{"compound": "HfTi₂Nb₆Mo intermetallic", "space_group": "#166", "method": "DFT-r2SCAN", "cell volume per atom [Å³/atom]": 17.8}
{"compound": "lithium tantalum sulfide (Li₂Ta₃S₆)", "space_group": "#193", "method": "DFT-r2SCAN", "cell volume per atom [Å³/atom]": 17.1}
{"compound": "BeTa₄Se₄S₄", "space_group": "#216", "method": "r²SCAN+rVV10", "cell volume per atom [Å³/atom]": 19.1}
{"compound": "Ag₂Hg₃Ga₂S₂Cl₆", "space_group": "#2", "method": "HSEsol", "cell volume per atom [Å³/atom]": 27.1}
{"compound": "Ge2TeI2", "space_group": "R-3m", "method": "DFT-r2SCAN", "cell volume per atom [Å³/atom]": 33.2}
{"compound": "La₈LuSc₅Al₂O₂₄", "space_group": "#2", "method": "DFT-r2SCAN", "cell volume per atom [Å³/atom]": 12.9}
{"compound": "zirconium oxide (Zr₃O₄)", "space_group": "#25", "method": "DFT-r2SCAN", "cell volume per atom [Å³/atom]": 12.1}
{"compound": "Ra₈Hg₄Sn₃Bi intermetallic", "space_group": "#123", "method": "DFT-r2SCAN", "cell volume per atom [Å³/atom]": 41.1}
{"compound": "mercury sulfide (HgS)", "space_group": "#62", "method": "r²SCAN+rVV10", "cell volume per atom [Å³/atom]": 24.4, "measured": "HgS (F-43m): volume 25.05 Å³/atom (diffraction)"}
{"compound": "Po₃Se₄", "space_group": "#15", "method": "r²SCAN+rVV10", "cell volume per atom [Å³/atom]": 28.9}
{"compound": "K5CuO4", "space_group": "P21/c", "method": "r²SCAN+U", "cell volume per atom [Å³/atom]": 18.3}
{"compound": "zinc scandium nitride (ZnSc₂₆N₂₇)", "space_group": "#225", "method": "DFT-r2SCAN", "cell volume per atom [Å³/atom]": 11.3}
{"compound": "Tl4BaSe7", "space_group": "P4212", "method": "r²SCAN+rVV10", "cell volume per atom [Å³/atom]": 27.8}
{"compound": "Be2Si2AsP3", "space_group": "C2", "method": "DFT-HSE06", "cell volume per atom [Å³/atom]": 17.1}
{"compound": "potassium niobium oxide (KNb₃O₈)", "space_group": "#63", "method": "r²SCAN+rVV10", "cell volume per atom [Å³/atom]": 14.9, "measured": "volume 14.91 Å³/atom (diffraction)"}
{"compound": "lanthanum zinc nitride (La₃Zn₂N₃)", "space_group": "#139", "method": "DFT-r2SCAN", "cell volume per atom [Å³/atom]": 18.0}
{"compound": "Y2Si7O2", "space_group": "R-3m", "method": "DFT-r2SCAN", "cell volume per atom [Å³/atom]": 18.5}
{"compound": "nickel beryllium phosphide (Ni₄Be₄P)", "space_group": "#160", "method": "DFT-r2SCAN", "cell volume per atom [Å³/atom]": 9.6}
{"compound": "YTa₂O₅N", "space_group": "#7", "method": "DFT-r2SCAN", "cell volume per atom [Å³/atom]": 12.3}
{"compound": "BaPt(CN)₄", "space_group": "#124", "method": "rev-vdW-DF2", "cell volume per atom [Å³/atom]": 21.0}
{"compound": "KNaTaWO₆", "space_group": "#166", "method": "DFT-r2SCAN", "cell volume per atom [Å³/atom]": 12.2}
{"compound": "CsRbSnSiTe₄", "space_group": "#14", "method": "r²SCAN+rVV10", "cell volume per atom [Å³/atom]": 38.8}
{"compound": "Sc₄S₃Cl₂", "space_group": "#166", "method": "DFT-r2SCAN", "cell volume per atom [Å³/atom]": 19.8}
{"compound": "Cs2RbGaOS2", "space_group": "P21/c", "method": "DFT-r2SCAN", "cell volume per atom [Å³/atom]": 30.3}